First-principles data

indium niobate in #13; PBE0; C33: 306 GPa; C44: 73.3 GPa; C66: 57.3 GPa
AlB2-type tantalum diboride; optB86b-vdW; volume: 9.2 Å^3/atom [experimental value: volume = 8.90 Å³/atom (diffraction)]
strontium thiogallate in #70; vdW-DF2; calculated E_gap: 2.43 eV [experimental value: band gap = 4.4 eV (orthorhombic)]
A-type praseodymium(III) oxide in #164, at the r2SCAN geometry; r²SCANh (remark: 4f levels left out); calculated smallest direct gap: 5.32 eV
TiFe in Pm-3m; optB88-vdW; lattice parameter a: 2.943 Å [experimental value: a = 2.976 Å (bcc)]
strontium chromate in #14; vdW-DF-cx; calculated smallest direct gap: 2.81 eV
D022 titanium trialuminide; DFT (r2SCAN); ΔH_f: -0.43 eV per atom [experimental value: formation enthalpy = -34 kcal/mol]
monoclinic gallium(III) selenide; HSE06+D3; ΔH_f: -0.70 eV per atom [experimental value: Ga2Se3 (phase not stated): formation enthalpy = -406 kJ/mol]
α-BeH2 in Ibam; DFT-PBE; K_0: 23 GPa
K2ZnSn2Se6 in P4/ncc; r²SCAN+D4; calculated E_gap: 1.92 eV [experimental value: K2ZnSn2Se6 (tetragonal): band gap = 1.71 eV]
zinc-blende aluminum antimonide; r²SCAN+D3 (remark: of the electrons alone, at long wavelengths); real part of the refractive index: 3.18; Δn: 0.000 [experimental value: refractive index = 3.2 (298 K)]
ZrSnS₃ in #62; vdW-DF3-opt2; ΔH_f: -1.21 eV per atom
zinc-blende beryllium telluride; r²SCAN0; calculated E_gap: 3.52 eV [experimental value: band gap = 2.8 eV (indirect)]
pyrochlore silver antimonate; vdW-DF2; ΔH_f: -1.09 eV per atom
pyrite-type NiSe2 in Pa-3; vdW-DF-cx; magnetization M: 0.00 μB/atom
γ'-molybdenum monocarbide; r²SCAN0; volume: 10.2 Å^3/atom
skutterudite CeRu₄P₁₂; BEEF-vdW; lattice parameter a: 8.097 Å [experimental value: a = 8.042 Å (polycrystal, X-ray diffraction)]
Ga4SnSe7 in Pc; DFT-PBEsol; lattice parameter a: 7.572 Å; b: 6.669 Å; unit-cell edge length c: 13.039 Å; β angle: 107.02 degrees [experimental value: a = 7.577, b = 6.666, c = 13.023 Å (293 K, X-ray diffraction, on the paper's own axes)]
LaV₂Al₂₀ in #227; revTPSS; ΔH_f: -0.21 eV per atom
Mn3Sn in P63/mmc; r²SCAN, corrected for spin-orbit coupling; ΔH_f: -0.03 eV per atom
1T-zirconium disulfide; r²SCAN+rVV10; ΔH_f: -1.80 eV per atom [experimental value: formation enthalpy = -135.3 kcal/mol (298 K)]
cerium tetraboride in #127; DFT (r2SCAN); magnetization M: 0.05 μB/atom
Ba₂Cu₃O₄Cl₂ in #139; BEEF-vdW; volume: 20.6 Å^3/atom [experimental value: volume = 19.10 Å³/atom (diffraction)]
A15 Mo3Si in Pm-3n; vdW-DF2; volume: 15.7 Å^3/atom [experimental value: volume = 14.64 Å³/atom (diffraction)]
Cs2TlAgBr6 in Fm-3m; DFT-PBEsol; volume: 33.3 Å^3/atom
CdSiP2 in I-42d; optB88-vdW; K_0: 76 GPa [experimental value: bulk modulus = 97 GPa (chalcopyrite)]
Bi₂MoO₆ in #14; B3LYP (remark: it relaxed far from the starting structure); lattice parameter a: 17.598 Å; b: 23.065 Å; unit-cell edge length c: 5.795 Å; β angle: 89.78 degrees
perovskite samarium scandate; hybrid DFT (HSE06); ΔH_f: -3.67 eV per atom
alpha-ferric oxide in #167; vdW-DF3-opt2; ΔH_f: -1.46 eV per atom [experimental value: formation enthalpy = -822 kJ/mol, or -1.7 eV/atom (hematite)]
α-quartz-type gallium arsenate; hybrid DFT (HSE06); volume: 14.3 Å^3/atom [experimental value: volume = 13.63 Å³/atom (293 K, diffraction)]
zircon dysprosium vanadate; PBE+D3 (remark: 4f levels left out); calculated E_gap: 2.93 eV [experimental value: band gap = 3.65 eV (powder, diffuse reflectance)]
anatase (titanium dioxide); PBE0 (remark: the highest of several in any direction); Γ-point LO phonon wavenumber: 888 cm⁻¹